With r2SCAN, we obtain for NiAs-type SnIr in #194 a shear modulus of 63 GPa and a Young's modulus of 169 GPa.

Calculations on trigonal Nb₄Ti₃Ba₈O₂₄ in #156 with r2SCANh yield a computed band gap of 3.36 eV.

With r2SCAN, we obtain for the (10-10) facet of hexagonal Co₁₃Pr₃B₂ in #191 a surface energy of 1.76 J/m².

Calculations on orthorhombic Be₂ZnTe₃ in #44 with DD-RSH-CAM with spin-orbit coupling yield a computed excess of the least direct gap over the band gap by DD-RSH-CAM of 0.52 eV.

Calculations on orthorhombic Sc₂Si in #62 with G0W0@r2SCAN yield a lifetime of electrons at 2 eV by G0W0 of 3.6 fs, an inelastic mean free path of electrons at 2 eV by G0W0 of 0.6 nm, an inelastic mean free path of electrons at 5 eV by G0W0 of 0.2 nm, a lifetime of holes at 2 eV by G0W0 of 6.0 fs and an inelastic mean free path of holes at 2 eV by G0W0 of 1.2 nm.

Calculations on tetragonal BeZnTe₂ in #122 (temperature: 300) with HSE06 yield a lattice thermal conductivity along c at 300 K by the Boltzmann equation in HSE06 of 15.43 W/(m K).

With r2SCAN, we obtain for cubic Ni₂Ti in #227 a bulk modulus of 199 GPa.

Calculations on stannite silver zinc tin sulfide with G0W0@r2SCAN, with spin-orbit coupling where it matters, at 300 K yield a density-of-states mass of the holes by G0W0 of 1.30 mₑ.

With r2SCAN+rVV10, harmonic, we obtain for hexagonal Ti₂Ge in #189 a lowest optical phonon at Γ (negative if imaginary) by r2SCAN of 124 cm⁻¹, a highest phonon at Γ without the LO shift by r2SCAN of 338 cm⁻¹, a lowest phonon among the waves that double the cell (negative if imaginary) by r2SCAN of 93 cm⁻¹, a most imaginary phonon (negative, or 0 if there is none) by r2SCAN of 0 cm⁻¹, a top of the phonon spectrum by r2SCAN of 373 cm⁻¹ and a mean phonon frequency by r2SCAN of 223 cm⁻¹.

Measurements on AlAs (F-43m) find a thermal conductivity of 0.8 W/(cm K) (zincblende) and a thermal conductivity of 0.91 W/(cm K) (zincblende, 300 K). With r2SCAN, we obtain for B3 aluminum arsenide a lattice thermal conductivity along a at 300 K by the Boltzmann equation in r2SCAN of 101.82 W/(m K), a lattice thermal conductivity along b at 300 K by the Boltzmann equation in r2SCAN of 101.82 W/(m K), a lattice thermal conductivity along c at 300 K by the Boltzmann equation in r2SCAN of 101.82 W/(m K), a free path beyond which half of the heat is carried at 300 K by the Boltzmann equation in r2SCAN of 414.3 nm, a mean lattice thermal conductivity with one isotope of each element at 300 K by the Boltzmann equation in r2SCAN of 101.82 W/(m K) and a share of the heat-carrying phonons' scattering that is by four-phonon collisions at 300 K by the Boltzmann equation in r2SCAN of 18.0 %.

With DD-r2SCANH, we obtain for tetragonal PrKTe₄ in #125 (remark: 4f levels left out) an excess of the least direct gap over the band gap by DD-r2SCANH of 0.83 eV.

With r2SCAN, we obtain for rhombohedral Ti₅CN₄ in #166 a bulk modulus of 289 GPa.

Calculations on tetragonal potassium uranate in #139 with HSE06 yield a computed least direct gap of 4.09 eV.

With HSE06, we obtain for CeMo2O8 in P-3m1 a computed band gap of 3.69 eV.

With r2SCAN, we obtain for tetragonal Cu₂PtSc in #139 a volume of 14.4 Å³ per atom.

With r2SCAN, we obtain for the (211) facet of cubic Fe₃Zr in #221 (remark: perhaps lowered by a distortion) a surface energy of 1.61 J/m².

Calculations on monoclinic MoO₅P in #9 with HSE06, on the structure from r2SCAN+U, of the electrons alone, at long wavelengths yield a birefringence of 0.099 and a refractive index of 1.900.

Calculations on tetragonal BiGa₂Sc₅ in #140 with r2SCAN yield a ratio of the second-greatest to the greatest of the three principal plasma energies of 1, a share of sunlight that a flat surface absorbs of 51 %, a transmittance of daylight through a film 10 nm thick of 37 %, a plasmonic quality −ε1/ε2 at 633 nm of 0.06, a reflectance at 633 nm of 49 % and a contrast of the reflectance between polarisations at 633 nm of 0 points.

With r2SCAN, we obtain for orthorhombic VMg₂N₃ in #36 a density of 3.27 g/cm³, an energy above competing phases of -113 meV/atom and a cohesive energy of 4.90 eV/atom.

Calculations on orthorhombic CaYO₄B in #62 with r2SCAN yield a density of 3.77 g/cm³, an energy above competing phases of -8 meV/atom and a cohesive energy of 6.76 eV/atom.

With r2SCAN, we obtain for tetragonal barium ditelluride in #140 a volume of 39.5 Å³ per atom.

With r2SCAN+rVV10, we obtain for monoclinic DySCl in #14 a density of 5.28 g/cm³ and an energy above competing phases of -1 meV/atom.

Calculations on forsterite (magnesium orthosilicate) in #62 with r2SCAN0 yield a net magnetic moment of 0.00 μB per atom.

With phonons at Γ and the response to a field (r2SCAN+rVV10), we obtain for tetragonal SnAl₄Sb₂Se in #121 a static permittivity, as AMSET was given it of 12.8 and a polar phonon's effective energy of 35 meV.

Calculations on rhombohedral CuCo₈Zr₃ in #160 with r2SCAN yield a net magnetic moment of 0.80 μB per atom.

Calculations on orthorhombic TlNa₃O₂ in #62 with HSE06 yield a computed least direct gap of 3.08 eV.

Measurements on GeSe0.5S0.5 (alloy, Pnma) find a smallest direct gap of 1.38 eV (polarised absorption and photoreflectance). Calculations on triclinic ordered GeSe₀.₅S₀.₅ in #2 with HSE06 yield a computed least direct gap of 1.54 eV.

With HSE06, we obtain for cubic Zn₄OS₃ in #215 a lattice thermal conductivity along a at 300 K by the Boltzmann equation in HSE06 of 21.01 W/(m K), a lattice thermal conductivity along b at 300 K by the Boltzmann equation in HSE06 of 21.01 W/(m K), a lattice thermal conductivity along c at 300 K by the Boltzmann equation in HSE06 of 21.01 W/(m K), a free path beyond which half of the heat is carried at 300 K by the Boltzmann equation in HSE06 of 241.7 nm, a mean lattice thermal conductivity with one isotope of each element at 300 K by the Boltzmann equation in HSE06 of 21.86 W/(m K) and a share of the heat-carrying phonons' scattering that is by four-phonon collisions at 300 K by the Boltzmann equation in HSE06 of 15.8 %.

Calculations on BiO(PO4) in P212121 (temperature: 300) with Boltzmann equation in the hybrid HSE06 yield a mean lattice thermal conductivity at 300 K by the Boltzmann equation in HSE06 of 3.66 W/(m K), a lattice thermal conductivity in its worst direction at 300 K by the Boltzmann equation in HSE06 of 2.54 W/(m K), a ratio of the best direction's lattice thermal conductivity to the worst's at 300 K by the Boltzmann equation in HSE06 of 1.98, a mean width of the phonons, as a share of their frequency, at 300 K by the Boltzmann equation in HSE06 of 1.71 % and a share of the lattice thermal conductivity that is tunnelling between modes at 300 K by the Boltzmann equation in HSE06 of 5.33 %.

With r2SCAN, we obtain for the (110) facet of cubic Fe₄NbHf in #216 a surface energy of 2.70 J/m².

Calculations on chalcopyrite silver aluminum telluride with HSE06 yield a lattice thermal conductivity in its best direction at 300 K by the Boltzmann equation in HSE06 of 2.00 W/(m K).

With r2SCANh, we obtain for hexagonal MoCdN₂ in #186 a density of 8.34 g/cm³ and an energy above competing phases of 166 meV/atom.